Compound	Symmetry	Case	experimental value	Method	Remark	Result
Pt2CuGa	I4/mmm	(100) surface, 6.0 Å film	-	GGA-PBEsol	-	density of states N(E) averaged over approximately E_F ± 0.2 eV 0.409 states/eV per atom
Ca2Pd4Ge3Si	P-4m2	neutral native Si interstitial (Si_i), 30-atom cell, μ_i = μ_i(pure element)	-	BEEF-vdW	doubtful: it includes the strain energy of another functional's geometry	formation energy E_f 1.8 eV
HgCN2	P21/c	Ge substituting for N (3-fold site), 1 in 16	-	r2SCAN+rVV10	-	substitution energy 1.0 eV
KIrS2	P-3m1	(11-20)-oriented surface, 14.7 Å thick layer	-	optB88-vdW	doubtful: it includes the strain energy of another functional's geometry	surface formation energy 1.1 J/m²
AgBi2O3F	P21/m	(0 1 0)-oriented surface, 8.9 Å thick layer	-	DFT-LDA	-	computed minimum vertical band gap 1.914 eV
Hf3Zr2C5	I4/mmm	neutral interstitial H (H_i), supercell size: 50 atoms	-	SG4	-	density of states N(E) averaged over approximately E_F ± 0.4 eV 0.154 states/eV per atom
Ir2Ni	I4/mmm	-	-	PBEsol+DMFT	-	maximum dynamically screened moment of a d shell in the paramagnetic state 0.120 μ_B; maximum short-time (τ = 0) d-shell moment 1.062 μ_B; mass enhancement m*/m 1.174
IrWO5	Amm2	-	-	HSE	-	density of states N(E) averaged over approximately E_F ± 0.4 eV 0.189 states/eV per atom
Ti2NbIn	Fm-3m	-	-	HSE	-	computed energy gap 0.0 eV
ZrVF6	I4/mmm	neutral Zr-on-V antisite, 32-atom cell	-	r²SCAN	-	total spin magnetic moment of the cell 1 μ_B; largest local magnetic moment (spin contribution) 2.642 μ_B
Mg3ZnW4N8	C2/m	-	-	HSE	-	computed energy gap 1.4 eV
YSc2InN4	Cmmm	Ge substitutional on In (Ge_In), 1 out of 6	-	GGA-PBEsol	doubtful	substitution energy 0.5 eV
TiMn7In	Imm2	-	-	GGA-PBEsol	doubtful	density of states N(E) averaged over approximately E_F ± 0.4 eV 1.067 states/eV per atom; spin polarisation in the vicinity of the Fermi level 9.43 %; largest local magnetic moment (spin contribution) 2.773 μ_B
Ba4Au3	R-3m	(0001)-oriented surface, 9.1 Å thick layer	-	r2SCAN+rVV10	-	density of states N(E) averaged over approximately E_F ± 0.2 eV 1.064 states/eV per atom
Ge3Si11	Cm	neutral Si vacancy (site 3 of 11), 28-atom cell, Si-rich	-	DFT-LDA	doubtful: it includes the strain energy of another functional's geometry	formation energy E_f 3.2 eV
Ag2In5Sn	Cm	(010) surface, 6.4 Å film	-	MACE-MPA-0 (machine-learned potential)	-	surface formation energy 0.3 J/m²
KH4F5	C2/c	Tl substitutional on K (Tl_K), 1 out of 4	-	N12-SX	-	computed widest DOS gap near the Fermi level E_F 7.472 eV; computed HOMO-LUMO energy gap ΔE_HL 7.472 eV
KGaH2	Cmcm	(0 0 1)-oriented surface, 18.0 Å thick layer	-	HISS	doubtful: the gap is so narrow that the bands may be crossed or inverted	computed energy gap 0.1 eV
MgZr2In	P4/mmm	Sn substituting for In, 1 in 8	-	GGA-PBEsol	-	density of states N(E) averaged over approximately E_F ± 0.4 eV 0.823 states/eV per atom
Sn2Si6C7Ge	Cm	neutral missing Si atom (v_Si) (site 6 of 6), supercell size: 32 atoms	-	r²SCAN	doubtful: the cell, or its vacuum, may be too small for this result	density of states N(E) averaged over approximately E_F ± 0.4 eV 0.104 states/eV per atom
Mg7Sb	P-6m2	Cd substitutional on Mg (Cd_Mg) (site 2 of 3), 1 out of 42	-	mBEEF	-	density of states N(E) averaged over approximately E_F ± 0.4 eV 0.349 states/eV per atom
Ba2ThCu2S5	C2/m	neutral S-on-Cu antisite (S_Cu), supercell size: 30 atoms	undoped Ba2ThCu2S5 (C2/m): band gap = 1.86 eV (single crystal, single-crystal optical measurement)	DSH	doubtful	computed widest DOS gap near the Fermi level E_F 1.838 eV
NbMo5PtAg	Pmm2	neutral missing Mo atom (v_Mo) (site 3 of 3), 32-atom cell, μ_i = μ_i(pure element)	-	r²SCAN	-	formation energy E_f 1.7 eV
Cd5STe4	Imm2	(1 0 0)-oriented surface, 6.7 Å thick layer	-	MACE-MPA-0 (machine-learned potential)	-	surface formation energy 0.2 J/m²
caesium zirconate	Cmcm	neutral native O interstitial (O_i), 36-atom cell, μ_i = μ_i(pure element)	-	r²SCAN	-	formation energy E_f -0.1 eV
diaboleite (H4Pb2CuO4Cl2)	-	Br substitutional on Cl (Br_Cl) (1-fold site), 1 out of 4	-	MACE-MPA-0 (machine-learned potential)	-	substitution energy 0.4 eV
Ag2HgGeSTe3	Cm	Cl substitutional on S (Cl_S), 1 out of 4	-	HSE	doubtful	substitution energy 0.1 eV
IrRh2Pt	P4/mmm	(1 1 0)-oriented surface, 5.7 Å thick layer	-	HSEsol+SOC	-	work function 5.4 eV
W4MoS6Te4	Cm	-	-	r2SCAN+D3(BJ)-ATM	-	CBM effective mass 0.85 mₑ
Pd2CuIn	P3m1	(11-20)-oriented surface, 4.4 Å thick layer	-	GGA-PBEsol	-	surface formation energy 1.2 J/m²
BaNiO2	Cmcm	Si substitutional on Ni (Si_Ni), 1 out of 8	-	WC	-	total spin magnetic moment of the cell 2 μ_B; largest local magnetic moment (spin contribution) 0.788 μ_B
Sc4FeCo3	I4/mmm	(1 0 0)-oriented surface, 8.7 Å thick layer	-	r2SCAN+rVV10	doubtful	spin polarisation in the vicinity of the Fermi level -28.87 %